Calculations on trigonal SnIn6Au2 (P-3m1) with DFT (PBEsol) yield a lattice constant a of 4.668 Å, a lattice constant c of 24.14 Å, a density of 8.758 g/cm³ and a mean distance to the nearest neighbour of 2.865 Å. With DFT-LDA, we obtain for GeSiS2Se2 (C2) (-0.5% uniaxial strain along [001]) a lattice constant a of 7.749 Å, a lattice constant b of 9.201 Å, a lattice constant c of 5.405 Å, a density of 3.859 g/cm³, a mean distance to the nearest neighbour of 2.196 Å and a shortest distance from Ge to its first shell of neighbours of 2.240 Å. Calculations on Cs2ZnS2 (Ibam) (+1.5% biaxial strain in the (001) plane) with DFT-LDA yield a lattice constant a of 7.098 Å, a lattice constant b of 13.72 Å, a lattice constant c of 6.181 Å, a density of 4.362 g/cm³, a mean distance to the nearest neighbour of 2.757 Å and a shortest distance from Cs to its first shell of neighbours of 3.374 Å. With DFT (PBEsol), we obtain for rhombohedral Ga5P3As2 (R3m) (+0.5% uniaxial strain along [0001]) a lattice constant a of 3.903 Å, a lattice constant c of 48.09 Å, a density of 4.643 g/cm³, a mean distance to the nearest neighbour of 2.380 Å, a shortest distance from P to its first shell of neighbours of 2.359 Å and a longest distance from P to its first shell of neighbours of 2.381 Å. Calculations on monoclinic MnI2 (C2/m) (-0.8% uniaxial strain along [010]) with rev-vdW-DF2 yield a lattice constant a of 7.129 Å, a lattice constant b of 4.052 Å, a lattice constant c of 6.755 Å, a density of 5.255 g/cm³, a mean distance to the nearest neighbour of 2.870 Å and a shortest distance from Mn to its first shell of neighbours of 2.870 Å. Experimentally, unstrained MnI2 (CdI2 type, P-3m1) has a density of 4.984 g/cm³ (X-ray lattice constants). With rev-vdW-DF2, we obtain for monoclinic PdPtSe4 (P2_1/c) (at 1.5 GPa) a lattice constant a of 5.888 Å, a lattice constant b of 5.964 Å, a lattice constant c of 7.037 Å, a density of 8.298 g/cm³, a mean distance to the nearest neighbour of 2.465 Å and a shortest distance from Se to its first shell of neighbours of 2.453 Å. Calculations on orthorhombic Ga2PAs (Pmn2_1) (+1% biaxial strain in the (001) plane) with DFT (PBEsol) yield a lattice constant a of 3.964 Å, a lattice constant b of 7.931 Å, a lattice constant c of 5.483 Å, a density of 4.726 g/cm³, a mean distance to the nearest neighbour of 2.383 Å and a shortest distance from As to its first shell of neighbours of 2.439 Å. Calculations on hexagonal Sb2Te (+1% biaxial strain in the (0001) plane) with PBE+D3(BJ) yield a lattice constant a of 4.350 Å, a lattice constant c of 17.03 Å, a density of 6.627 g/cm³, a mean distance to the nearest neighbour of 3.002 Å, a shortest distance from Te to its first shell of neighbours of 3.023 Å and a longest distance from Te to its first shell of neighbours of 3.398 Å. When unstrained Sb2Te (P-3m1) is measured, a = 4.25, c = 17.58 Å. With DFT (PBE), we obtain for monoclinic CaHBO3 (P2_1/c) (-2% biaxial strain in the (001) plane) a lattice constant a of 3.524 Å, a lattice constant b of 9.406 Å, a lattice constant c of 8.409 Å, a density of 2.566 g/cm³, a mean distance to the nearest neighbour of 1.412 Å and a shortest distance from Ca to its first shell of neighbours of 2.316 Å. Experiment gives CaHBO3 (P21/c) a = 3.567 Å (X-ray diffraction, on the paper's own axes). Calculations on tetragonal NbAs (I4_1md) (+1.2% biaxial strain in the (001) plane) with DFT (PBEsol) yield a lattice constant a of 3.482 Å, a lattice constant c of 11.44 Å, a density of 8.035 g/cm³, a mean distance to the nearest neighbour of 2.609 Å, a shortest distance from Nb to its first shell of neighbours of 2.609 Å and a longest distance from Nb to its first shell of neighbours of 2.627 Å. Experimentally, unstrained NbAs (tetragonal, I41md) has a = 3.454, c = 11.684 Å (powder, 300 K, synchrotron XRD) and a density of 7.93 g/cm³. Calculations on rhombohedral ReMoS4 (R3m) (at 1.5 GPa) with PBE+D3(BJ) yield a lattice constant a of 3.131 Å, a lattice constant c of 35.18 Å, a density of 6.845 g/cm³, a mean distance to the nearest neighbour of 2.393 Å, a shortest distance from S to its first shell of neighbours of 2.386 Å and a longest distance from S to its first shell of neighbours of 2.404 Å. With DFT (PBEsol), we obtain for Ni4GeSi3 (P21) (at 8 GPa) a lattice constant a of 5.139 Å, a lattice constant b of 5.500 Å, a lattice constant c of 6.596 Å, a density of 6.977 g/cm³, a mean distance to the nearest neighbour of 2.256 Å and a shortest distance from Ge to its first shell of neighbours of 2.301 Å. Calculations on zinc blende InSb (F-43m) with DFT (PBE) yield a lattice constant a of 6.609 Å, a density of 5.444 g/cm³, a mean distance to the nearest neighbour of 2.862 Å, a shortest distance from Sb to its first shell of neighbours of 2.862 Å and a longest distance from Sb to its first shell of neighbours of 2.862 Å. As measured, it has a = 6.479 Å (zincblende) and a density of 5.78 g/cm³ (cubic). Calculations on tetragonal HgNa2I4 (I-4) (+2% biaxial strain in the (001) plane) with r2SCAN meta-GGA yield a lattice constant a of 6.935 Å, a lattice constant c of 12.80 Å, a density of 4.069 g/cm³, a mean distance to the nearest neighbour of 2.911 Å, a shortest distance from Na to its first shell of neighbours of 3.065 Å and a longest distance from Na to its first shell of neighbours of 3.104 Å. Calculations on orthorhombic Cd3F2Br2Cl2 (Fmmm) (-1% uniaxial strain along [010]) with DFT (PBEsol) yield a lattice constant a of 8.471 Å, a lattice constant b of 10.46 Å, a lattice constant c of 11.34 Å, a density of 4.005 g/cm³, a mean distance to the nearest neighbour of 2.367 Å and a shortest distance from F to its first shell of neighbours of 2.118 Å. With DFT (PBEsol), we obtain for trigonal Zn3CdMg2O6 (P3m1) (-2.4% biaxial strain in the (11-20) plane) a lattice constant a of 3.013 Å, a lattice constant c of 14.67 Å, a density of 6.382 g/cm³, a mean distance to the nearest neighbour of 2.090 Å, a shortest distance from Mg to its first shell of neighbours of 2.060 Å and a longest distance from Mg to its first shell of neighbours of 2.119 Å. With DFT (PBEsol), we obtain for trigonal YLaS3 (P3m1) (+0.5% uniaxial strain along [11-20]) a lattice constant a of 4.484 Å, a lattice constant c of 6.868 Å, a density of 4.479 g/cm³, a mean distance to the nearest neighbour of 2.759 Å, a shortest distance from Y to its first shell of neighbours of 2.664 Å and a longest distance from Y to its first shell of neighbours of 2.671 Å. With DFT-LDA, we obtain for K2TaCl6 (Fm-3m) a lattice constant a of 9.500 Å, a density of 3.655 g/cm³ and a mean distance to the nearest neighbour of 2.593 Å. When it is measured, a = 9.993 Å (293 K, diffraction). When K2TaCl6 (phase not stated) is measured, the density is 3.017 g/cm³. Calculations on tetragonal VO2 (I4/mmm) with DFT (PBE) yield a lattice constant a of 9.876 Å, a lattice constant c of 5.820 Å, a density of 1.941 g/cm³, a mean distance to the nearest neighbour of 1.774 Å and a shortest distance from V to another atom of 1.773 Å. Experimentally, VO2 (monoclinic, P21/c) has a density of 4.65 g/cm³ (X-ray density). Calculations on tetragonal Ti5C2N3 (I4/mmm) (+1% biaxial strain in the (110) plane) with DFT (PBEsol) yield a lattice constant a of 3.005 Å, a lattice constant c of 21.41 Å, a density of 5.245 g/cm³, a mean distance to the nearest neighbour of 2.110 Å, a shortest distance from C to its first shell of neighbours of 2.110 Å and a longest distance from C to its first shell of neighbours of 2.148 Å. With DFT (PBE), we obtain for rhombohedral BaGeF6 (R-3m) (+2.4% biaxial strain in the (0001) plane) a lattice constant a of 7.677 Å, a lattice constant c of 7.134 Å, a density of 4.432 g/cm³, a mean distance to the nearest neighbour of 1.968 Å, a shortest distance from F to its first shell of neighbours of 1.839 Å and a longest distance from F to its first shell of neighbours of 1.839 Å. When unstrained BaGeF6 (BaSiF6 type, R-3m) is measured, a = 7.3, c = 7.11 Å. When unstrained BaGeF6 (R-3m) is measured, the density is 4.56 g/cm³. Calculations on tetragonal MoCrBiAgO8 (I-4) with DFT (PBE) yield a lattice constant a of 5.230 Å, a lattice constant c of 11.82 Å, a density of 6.089 g/cm³, a mean distance to the nearest neighbour of 1.854 Å, a shortest distance from Ag to its first shell of neighbours of 2.534 Å and a longest distance from Ag to its first shell of neighbours of 2.607 Å. With DFT (PBEsol), we obtain for orthorhombic BaSiO3 (Amm2) (+2% biaxial strain in the (001) plane) a lattice constant a of 3.256 Å, a lattice constant b of 6.460 Å, a lattice constant c of 6.426 Å, a density of 5.244 g/cm³, a mean distance to the nearest neighbour of 1.877 Å and a shortest distance from O to its first shell of neighbours of 1.622 Å. Measurements on unstrained BaSiO3 (P212121) find a density of 4.4 g/cm³. Calculations on orthorhombic Sn2S3Se (Pmc2_1) (+1.2% uniaxial strain along [010]) with PBE+D3(BJ) yield a lattice constant a of 3.700 Å, a lattice constant b of 6.491 Å, a lattice constant c of 11.78 Å, a density of 4.845 g/cm³, a mean distance to the nearest neighbour of 2.610 Å and a shortest distance from S to its first shell of neighbours of 2.587 Å. With DFT (PBE), we obtain for cubic PbCsBr3 (Pm-3m) (+1% biaxial strain in the (111) plane) a lattice constant a of 6.021 Å, a density of 4.413 g/cm³, a mean distance to the nearest neighbour of 3.253 Å, a shortest distance from Pb to its first shell of neighbours of 3.010 Å, a longest distance from Pb to its first shell of neighbours of 3.010 Å and a strain normal to the (111) plane of -1.279 %. Experimentally, unstrained PbCsBr3 (orthorhombic, Pnma) has a density of 4.87 g/cm³ (300 K). Experimentally, unstrained PbCsBr3 (perovskite, Pm-3m) has a = 5.874 Å (high-temperature form). Calculations on trigonal W2SSeTe2 (P3m1) (at 1 GPa) with r2SCAN+rVV10 yield a lattice constant a of 3.373 Å, a lattice constant c of 13.27 Å, a density of 9.322 g/cm³, a mean distance to the nearest neighbour of 2.562 Å, a shortest distance from W to its first shell of neighbours of 2.436 Å and a longest distance from W to its first shell of neighbours of 2.714 Å. Calculations on Bi2O3 (P42/mcm) with r2SCAN meta-GGA yield a lattice constant a of 5.463 Å, a lattice constant c of 5.650 Å, a density of 9.177 g/cm³ and a mean distance to the nearest neighbour of 2.346 Å. In experiments on Bi2O3 (α (bismite), P21/c), the density is 9.371 g/cm³ (298 K, X-ray density). Calculations on ZnFeNiO4 (Imma) (+0.5% biaxial strain in the (100) plane) with DFT (PBE) yield a lattice constant a of 5.776 Å, a lattice constant b of 5.856 Å, a lattice constant c of 8.405 Å, a density of 5.700 g/cm³, a mean distance to the nearest neighbour of 1.926 Å and a shortest distance from Ni to its first shell of neighbours of 1.978 Å. With PBE+D3(BJ), we obtain for monoclinic Pt3ZrSe8 (C2/m) (+3% uniaxial strain along [001]) a lattice constant a of 22.04 Å, a lattice constant b of 3.731 Å, a lattice constant c of 6.559 Å, a density of 8.449 g/cm³, a mean distance to the nearest neighbour of 2.555 Å and a shortest distance from Pt to its first shell of neighbours of 2.512 Å. With DFT (PBE), we obtain for TiFe6Ge6 (P6/mmm) a lattice constant a of 5.023 Å and a lattice constant c of 8.055 Å. Experiment gives TiFe6Ge6 (P6/mmm) a = 5.012, c = 7.991 Å (diffraction). Calculations on monoclinic SnSi11 (Cm) (-2.25% uniaxial strain along [001]) with DFT (PBE) yield a lattice constant a of 17.25 Å, a lattice constant b of 3.937 Å, a lattice constant c of 7.698 Å, a density of 2.787 g/cm³, a mean distance to the nearest neighbour of 2.363 Å and a shortest distance from Si to its first shell of neighbours of 2.330 Å. Calculations on Mn2OF3 (Imma) with PBE+U yield a lattice constant a of 6.325 Å, a lattice constant b of 6.984 Å and a lattice constant c of 6.786 Å.